How well do first-principles methods describe Tl2CdSnSe4 (I-42m)?

Band gap. Calculations give 1.05 eV with r²SCAN, 1.21 eV with DD-r2SCANH with spin-orbit coupling, on the r2SCAN+rVV10 structure, 0.96 eV with SCAN, 0.39 eV with PBEsol, 1.88 eV with PBE0, 1.22 eV with mBJ, on the r2SCAN+rVV10 structure, 0.76 eV with MS2, 0.89 eV with HSE06 with spin-orbit coupling, on the r2SCAN+rVV10 structure, 0.20 eV with LDA, 3.49 eV with CAM-B3LYP, on the r2SCAN+rVV10 structure, 0.56 eV with revPBE+D3, 0.76 eV with PBE, 1.11 eV with HSE06 and 1.69 eV with QSGW with the vertex, on the r2SCAN+rVV10 structure. In the lab it is 1.39 eV (optical) and 1.32 eV (300 K, optical absorption).

Lattice constant a. Calculations give 8.149 Å with r2SCAN0, 8.155 Å with r2SCANh, 8.618 Å with BLYP, 8.202 Å with HSE06, 8.013 Å with PBE+D3, 8.405 Å with LAK, 8.045 Å with r2SCAN+rVV10, 8.192 Å with PBE0, 8.343 Å with BEEF-vdW, 7.973 Å with PBEsol, 8.261 Å with PBE, 8.161 Å with r²SCAN, 8.05 Å with optB86b-vdW and 7.848 Å with LDA. Experiment gives 8.048 Å (X-ray diffraction).

Density. Calculations give 7.12 g/cm³ with r2SCAN+rVV10, 6.87 g/cm³ with r²SCAN and 7.25 g/cm³ with HSEsol. Experiment gives 7.144 g/cm³ (α, tetragonal, from X-ray lattice parameters).

Lattice constant c. Calculations give 6.934 Å with r²SCAN, 6.883 Å with PBE+D3, 6.866 Å with revPBE+D3, 6.858 Å with OFR2, 6.821 Å with PBEsol, 6.885 Å with r2SCAN+rVV10, 6.923 Å with rev-vdW-DF2, 6.951 Å with HSE06, 7.071 Å with BEEF-vdW, 6.861 Å with vdW-DF-cx, 6.994 Å with PBE, 6.946 Å with PBE0, 6.724 Å with LDA and 6.806 Å with HSE06+D3. Measurements give 6.857 Å (polycrystal, powder X-ray diffraction) and 6.857 Å (X-ray diffraction).